Compound  Symmetry  System  Method  Remark  Result  observed
CaRuO4  I41/a, tetragonal  (001) in-plane biaxial strain of +1%  DFT-r2SCAN  -  volume per atom 13 Å³/atom  -
B2 CoTi  Pm-3m, cubic  -  DFT-PBEsol  -  total magnetic moment per atom 0.3 Bohr magnetons per atom  -
Sn2GeSi5  P3m1, trigonal  (0001) in-plane biaxial strain of -0.8%  DFT-r2SCAN  -  average DOS within approximately ±0.2 eV of the Fermi level 0.068 states/eV per atom; strain energy Es 1.687 meV atom⁻¹; average in-plane stress (tensile positive) -1.412 GPa  -
LaSc2NC2  P-3m1, trigonal  -  DFT-PBEsol  -  heat of formation -0.4 eV atom⁻¹  -
TaRu2Si  P4/mmm, tetragonal  -  PBEsol+DMFT  -  largest local d moment surviving at long times in the paramagnet 0.067 μB; largest equal-time local magnetic moment of any d shell 1.454 μB; quasiparticle mass renormalisation 1.066  -
TaTi2Co9  P-3m1, trigonal  -  DFT-PBEsol  -  K0 252 GPa  -
CoGa2Se4  I-42m  -0.75% biaxial strain in the (001) plane  PET-OMat-S+D3(BJ) (machine-learned potential)  -  volume per atom 23 Å³/atom  -
LaTa2Ge2  I4/mmm  -  DFT-HSE06  doubtful: it includes the strain energy of another functional's geometry  heat of formation -0.6 eV atom⁻¹  -
MgCaO2  Pmmn, orthorhombic  -  DFT (LDA)  -  heat of formation -3.1 eV atom⁻¹  -
Ga2Al3P5  R3m  -  DFT-HSE06  -  theoretical smallest direct gap 2.888 eV  -
BaFe2PAs  I4mm, tetragonal  -0.75% uniaxial deformation along [100]  DFT-r2SCAN  -  volume per atom 19 Å³/atom  -
A15 Fe  Pm-3n  +2.4% biaxial strain in the (001) plane  DFT-r2SCAN  -  min. optical phonon freq. at Γ (imag. as negative) 82.21 cm^-1  -
AuNO2F6  P2/m, monoclinic  pressure: 1 GPa  HSE06+D3(BJ)  without LO-TO splitting  ω_max(Γ) 2523 cm^-1  -
ZrAg2In4  P4/mmm  -  DFT-PBEsol  -  heat of formation -0.2 eV atom⁻¹  -
alpha-tin monosulfide  Pnma, orthorhombic  pressure: 1.5 GPa  DFT-HSE06  -  theoretical band-gap energy 1.1 eV  SnS (orthorhombic (GeS-type, Pnma)) at ambient pressure: band gap 1.16 eV (single crystal, 20 K, x-polarised optical absorption)
MgCdZn2O4  P-42m, tetragonal  -  evGW0@r2SCAN  -  theoretical smallest direct gap 2.541 eV  -
Cs2HgGeSe4  I-42m, tetragonal  -2.4% uniaxial deformation along [110]  DFT (LDA)  -  theoretical band-gap energy 1.3 eV  -
CaPdAg4  F-43m, cubic  -  MACE-MPA-0 (machine-learned potential)  -  volume per atom 20 Å³/atom  -
LaPtZnAl2  I4mm, tetragonal  -  DFT-PBEsol  -  min. optical phonon freq. at Γ (imag. as negative) 78.16 cm^-1; phonon resistivity ρph perpendicular to c at room temperature 19.71 μΩ-cm; phonon-induced electrical resistivity in the c direction at room temperature 36.49 μΩ-cm; electron-phonon coupling constant λ 0.437; electron mean free path (EMFP) at room temperature 6.159 nm  -
In2O3 (indium oxide)  P63/mmc, hexagonal  -  DFT-r2SCAN  -  volume per atom 13 Å³/atom  In2O3 (R-3c): volume 12.61 Å³/atom (diffraction)
Ti2V2GeSi  P4mm, tetragonal  -  DFT-r2SCAN  -  volume per atom 15 Å³/atom  -
HfTiGe2O8  I-4, tetragonal  pressure: 4 GPa  DFT-PBEsol  -  volume per atom 10 Å³/atom  -
Hf3SnO8  C2/m, monoclinic  -  GAM  -  min. optical phonon freq. at Γ (imag. as negative) 80.30 cm^-1  -
PtAuIn  Imma, orthorhombic  -  DFT-r2SCAN  -  θD from elastic constants 230.4 K  -